compound	symmetry	case	functional	remark	result	experimental value
TaW	P1̄, #2	(100) surface, 10.5 Å film	DFT (LDA)	doubtful: it includes the strain energy of another functional's geometry	surface energy 3.51 J/m2	-
Al₂MgO₄ spinel	Fd3̄m, #227	-	DFT-r2SCAN	-	lattice constant a 8.078 Å; density 3.585 g/cm³; mean distance to the nearest neighbour 1.919 Å; mean distance from Al to its 6 nearest neighbours 1.916 Å	a = 8.085 Å (spinel, single crystal, natural crystal, after heating), density = 3.6 g/cm³ (spinel, 296 K)
HgS₃Zn₂	R3m, #160	-	mBEEF	-	theoretical smallest direct gap 1.328 eV	-
Ag3SbS2Se2	C2	O substituting for S, 1 in 8	HISS+SOC	-	theoretical gap between filled and empty levels 1.360 eV	-
La₆PtSe₅	C2/m, #12	-	DFT-r2SCAN	-	lattice constant a 7.509 Å; lattice constant b 12.97 Å; lattice constant c 7.487 Å	-
MnRh₂Ti₃	P4/mmm, #123	neutral missing titanium atom (8-fold site), 24-atom cell	DFT-r2SCAN	-	density of states within about 0.4 eV of the Fermi level 0.441 states/eV per atom	-
Nb₂S₁₀Sn₃	C2/m, #12	two-dimensional crystal, 1 layer	rVV10	-	theoretical band gap 0.36 eV	-
AlZr₄	I4/m, #87	(001) surface, 4.2 Å film	optB88-vdW	-	density of states within about 0.2 eV of the Fermi level 1.380 states/eV per atom	-
B₃W₂	Imm2, #44	neutral missing tungsten atom (10-fold site), 25-atom cell, B-rich	rev-vdW-DF2	doubtful: it includes the strain energy of another functional's geometry	formation energy 1.40 eV	-
CuGa₂Mg₆	P6̄2m, #189	neutral missing magnesium atom (13-fold site), 27-atom cell	DFT-PBEsol	-	density of states within about 0.4 eV of the Fermi level 0.357 states/eV per atom	-
FeTi₂	I4/mmm, #139	-	DFT-r2SCAN	-	volume 14.0 Å³/atom	-
Hg₂O₇V₂	C2/m, #12	-	DFT-r2SCAN	-	volume 14.8 Å³/atom	Hg2O7V2 (Pnma): volume = 12.73 Å³/atom (diffraction)